We ran r²SCAN+rVV10 on Sr2Pr5Pt7 (space group Cmcm) and found that its volume is 25 Å³/atom.
When Lu2IrPt (space group P4/mmm) is calculated with r2SCAN meta-GGA, the formation energy is -1.2 eV/atom.
When Rb2NaAlBi2 (space group Ibam) is calculated with r²SCAN+rVV10, the density is 4.93 g/cm³, the energy above competing phases is -63 meV/atom and the cohesive energy is 2.44 eV/atom.
When hexagonal CuZr₅Sb₃ (space group P6₃/mcm) is calculated with r2SCAN meta-GGA, the formation energy is -0.8 eV/atom.
We ran r²SCAN+rVV10, from the optical spectrum on monoclinic Y₂CaTe₃ (space group C2/m) and found that its plasma energy of the free electrons is 3.88 eV.
We ran r²SCAN, for its lowest face on CaTl2Pb (space group P4/mmm) and found that its surface energy is 0.45 J/m² and its work function is 3.61 eV.
When SrIn2As2 (space group P63/mmc) is calculated with HSE06 hybrid DFT, the volume is 28 Å³/atom.
We ran r²SCAN, from the optical spectrum on monoclinic In₃Ca₄Ge₄ (space group C2/m) and found that its plasma energy of the free electrons is 2.76 eV.
In the lab, GeSe (Pnma) shows a formation enthalpy of -50.3 kJ/mol (298.15 K, fluorine combustion calorimetry). When rock-salt germanium(II) selenide is calculated with r²SCAN+D4, the formation energy is -0.2 eV/atom.
When CsTa(PO4)2 (space group P-3) (gap: G0W0) is calculated with the Bethe-Salpeter equation (on r²SCAN's bands, from G0W0's gap), the calculated photon energy of the first bright exciton (counted from G0W0's gap) is 5.48 eV.
Experimentally, LaF3 (P63/mmc) has a volume of 13.70 Å³/atom (diffraction). We ran DFT (PBEsol) on LaF3 (space group P63/mmc) and found that its volume is 13 Å³/atom.
When rhombohedral AcOF (actinium oxyfluoride) (space group R3̄m) is calculated with r2SCAN meta-GGA, the net magnetic moment is 0.0 μB/atom.